Calculated properties

Q: What does PET-OMat-S (machine-learned potential) give for MnNi3Co3Pt (P4mm)?
A: The volume is 11.8 Å^3/atom.

Q: What does r2SCAN give for CaLaLiIn (P-43m)?
A: The volume is 29.7 Å^3/atom.

Q: What does PBEsol give for Mn8Ge (I4/mmm) (+0.8% biaxial strain in the (001) plane)?
A: The volume is 10.8 Å^3/atom.

Task: estimate the PET-OMat-S (machine-learned potential) result for Zr5GaSn2 (I4/mcm).
Answer: volume 21.7 Å^3/atom

Task: estimate the HSE06 result for CaInAsS (R3m).
Answer: volume 30.1 Å^3/atom

Task: estimate the SevenNet-l3i5 (machine-learned potential) result for Be2CuScTe4 (I-42m).
Answer: volume 27.0 Å^3/atom

Q: What does PET-MAD-S 1.6 (machine-learned potential) give for SnPbSi4CGe5 (R3) (+0.8% biaxial strain in the (0001) plane)?
A: The volume is 21.7 Å^3/atom.

Q: What does PET-OMat-S+D3(BJ) (machine-learned potential) give for C9H5F3MoO3 (P1) (at 2 GPa)?
A: The volume is 10.8 Å^3/atom.
Experimentally, C9H5F3MoO3 (P1) at ambient pressure has a volume of 12.06 Å³/atom (123 K, diffraction).